{"compound": "YCuOTe", "space_group": "Pmm2", "method": "GGA-PBEsol", "formation enthalpy [eV/atom]": -1.48}
{"compound": "trigonal Ti2VSe3Te3", "space_group": "P3m1, No. 156", "method": "GGA-PBE", "remark": "doubtful: it includes the strain energy of another functional's geometry", "formation enthalpy [eV/atom]": -0.76}
{"compound": "Li2GaAlGe2", "space_group": "F-43m", "method": "r²SCAN", "remark": "doubtful: it includes the strain energy of another functional's geometry", "formation enthalpy [eV/atom]": -0.33}
{"compound": "GaAl2", "space_group": "P-3m1", "method": "GGA-PBE", "formation enthalpy [eV/atom]": 0.02}
{"compound": "hexagonal Na6CTe", "space_group": "P-6m2, No. 187", "method": "WC", "remark": "doubtful: it includes the strain energy of another functional's geometry", "formation enthalpy [eV/atom]": 0.20}
{"compound": "cubic Sr2HfZrO6", "space_group": "Fm-3m, No. 225", "method": "revTPSS", "remark": "doubtful: it includes the strain energy of another functional's geometry", "formation enthalpy [eV/atom]": -3.35}
{"compound": "hexagonal Li2AgP", "space_group": "P63/mmc, No. 194", "method": "GGA-PBE", "formation enthalpy [eV/atom]": -0.51}
{"compound": "A15 V3Ga", "method": "GGA-PBEsol", "formation enthalpy [eV/atom]": -0.19}
{"compound": "trigonal GaYBi2", "space_group": "P3m1, No. 156", "method": "GGA-PBE", "formation enthalpy [eV/atom]": -0.09}
{"compound": "hexagonal Ir6MoSi6", "space_group": "P6/mmm, No. 191", "method": "GGA-PBEsol", "remark": "doubtful: it includes the strain energy of another functional's geometry", "formation enthalpy [eV/atom]": -0.31}
{"compound": "cubic VS2", "space_group": "Pa-3, No. 205", "method": "AM05", "remark": "doubtful: it includes the strain energy of another functional's geometry", "formation enthalpy [eV/atom]": -0.67}
{"compound": "hexagonal SbB2As3", "space_group": "P-6m2, No. 187", "method": "PBE+D3(BJ)", "formation enthalpy [eV/atom]": 0.42}
{"compound": "cubic HfFe2", "space_group": "Fd-3m, No. 227", "method": "RPBE", "remark": "doubtful: it includes the strain energy of another functional's geometry", "formation enthalpy [eV/atom]": -0.30}
{"compound": "orthorhombic HfMnP", "space_group": "Pnma, No. 62", "method": "GGA-PBE", "formation enthalpy [eV/atom]": -1.01}
{"compound": "trigonal MnNbBr6", "space_group": "P-31m, No. 162", "method": "LDA", "remark": "doubtful: it includes the strain energy of another functional's geometry", "formation enthalpy [eV/atom]": -1.06}
{"compound": "monoclinic NbReS2Te2", "space_group": "Pm, No. 6", "method": "PBE+D3(BJ)", "formation enthalpy [eV/atom]": -0.50}
{"compound": "trigonal Si3Ge2Sn", "space_group": "P3m1, No. 156", "method": "PET-MAD-S 1.6 (machine-learned potential)", "formation enthalpy [eV/atom]": 0.08}
{"compound": "orthorhombic ZrGeO4", "space_group": "Cmmm, No. 65", "method": "GGA-PBE", "formation enthalpy [eV/atom]": -2.43}
{"compound": "hexagonal Cs2Zn3N2S", "space_group": "P6/mmm, No. 191", "method": "LDA", "formation enthalpy [eV/atom]": -0.24}
{"compound": "rhombohedral Ag3Au3Sn2", "space_group": "R3m, No. 160", "method": "SevenNet-l3i5 (machine-learned potential)", "formation enthalpy [eV/atom]": -0.04}
{"compound": "trigonal NbSi5C6", "space_group": "P3m1, No. 156", "method": "PET-OMat-S (machine-learned potential)", "formation enthalpy [eV/atom]": -0.11}
{"compound": "tetragonal InAgTi2O6", "space_group": "I-42m, No. 121", "method": "LDA", "formation enthalpy [eV/atom]": -2.37}
{"compound": "tetragonal Mg3Cu2O4Cl2", "space_group": "I4/mmm, No. 139", "method": "r²SCAN+D3(BJ)", "formation enthalpy [eV/atom]": -1.66}
{"compound": "PdNi", "space_group": "Pmmn", "system": "spins ferromagnetic", "method": "LDA", "formation enthalpy [eV/atom]": 0.06}
{"compound": "trigonal AlBAs2", "space_group": "P-3m1, No. 164", "method": "PBE+D3(BJ)", "formation enthalpy [eV/atom]": 0.19}
{"compound": "SnS2", "space_group": "Fd-3m", "method": "r²SCAN+D3(BJ)", "remark": "doubtful: it includes the strain energy of another functional's geometry", "formation enthalpy [eV/atom]": -0.59, "experiment": "SnS2 (P-3m1): formation enthalpy = -154 kJ/mol (298 K)"}
{"compound": "FeCoNi6", "space_group": "P4/mmm", "method": "SevenNet-l3i5 (machine-learned potential)", "formation enthalpy [eV/atom]": -0.03}
{"compound": "tetragonal In3GaTe4", "space_group": "I422, No. 97", "method": "LDA", "remark": "doubtful: it includes the strain energy of another functional's geometry", "formation enthalpy [eV/atom]": -0.16}
{"compound": "β-HGaO2", "space_group": "Pmn21, No. 31", "method": "r²SCAN+rVV10", "remark": "doubtful: it includes the strain energy of another functional's geometry", "formation enthalpy [eV/atom]": -1.80, "experiment": "HGaO2 (Pnma): formation enthalpy = -705.1 kJ/mol, or -1.827 eV/atom (powder, from solubility measurements and heat-capacity entropy)"}
{"compound": "trigonal Nb4Se3Te5", "space_group": "P3m1, No. 156", "method": "PET-OMat-S (machine-learned potential)", "remark": "doubtful: it includes the strain energy of another functional's geometry", "formation enthalpy [eV/atom]": -0.58}
{"compound": "trigonal ZrTaN2", "space_group": "P-3m1, No. 164", "method": "MACE-MPA-0 (machine-learned potential)", "formation enthalpy [eV/atom]": -1.17}
{"compound": "HfTaVN3", "space_group": "P3m1", "method": "r²SCAN", "remark": "doubtful: it includes the strain energy of another functional's geometry", "formation enthalpy [eV/atom]": -1.36}